Calculated properties

GGA-PBEsol gives a (010) slab of orthorhombic As1 B5 P2 Sb2 in Imm2 (t_film = 3.4 Å) an EA of 4.10 eV.

r2SCAN+D3(BJ)-ATM predicts that a (010) slab of orthorhombic Ag1 Al2 Mg1 Sr1 in Imm2 (t_film = 9.0 Å) has a specific surface energy of 1.04 J/m².

MACE-MPA-0 (machine-learned potential) gives a neutral Co-on-Yb antisite in cubic Co2 Yb1 in Fd3̄m (Co-rich environment, 24 atoms per supercell) a formation energy E_f of 0.56 eV.

HSE03 gives tetragonal O6 V2 W1 in P4₂/mnm a largest local spin magnetic moment μ_spin of 1.625 μB. As measured, O6 V2 W1 (P42/mnm) has an ordered moment of 0.9 μB (for V, neutron powder diffraction).

r²SCAN gives La2AuCu4Si3 in C222 a lattice constant a of 5.954 angstrom, a b-axis length of 5.981 angstrom and a c-axis length of 9.922 angstrom.

PBEsol+DMFT predicts that a (100) slab of tetragonal Co3 Mn4 Ni1 in I4/mmm (t_film = 4.0 Å) has a calculated E_gap of 0.00 eV.

MACE-MPA-0 (machine-learned potential) gives a (001) slab of tetragonal Ba1 Ca1 Pt1 in P4/nmm (t_film = 16.1 Å) a specific surface energy of 0.28 J/m².

HISS gives a (100) slab of tetragonal Cd1 F6 K2 Na1 in I4/m (t_film = 12.0 Å) a work function of 9.40 eV.

HSE gives monoclinic As1 H2 Rb4 Sb1 Sn2 in Pm a mean nearest-neighbour (NN) distance of antimony for a coordination number of 2 of 2.868 angstrom and a mean nearest-neighbour (NN) distance of arsenic for a coordination number of 2 of 2.745 angstrom.

r2SCAN+SOC predicts that a neutral missing Ti atom (site 3 of 3) in orthorhombic Nb1 O8 Ti3 in Pmm2 (24-atom host supercell, chemical potentials taken from the elemental phases) (remark: doubtful: it includes the strain energy of another functional's geometry) has a formation energy E_f of 10.87 eV.

r2SCAN-L predicts that a neutral missing Cu atom (next to 8 Au and 6 Cu) in tetragonal Au5 Cu4 Mg1 in P4/mmm (40-atom host supercell, chemical potentials taken from the elemental phases) (remark: doubtful: it includes the strain energy of another functional's geometry) has a formation energy E_f of 0.30 eV.

GGA-PBEsol gives the (11-20) surface of TaCoNiSi3 in R3m (3.9 Å film) a specific surface energy of 2.13 J/m².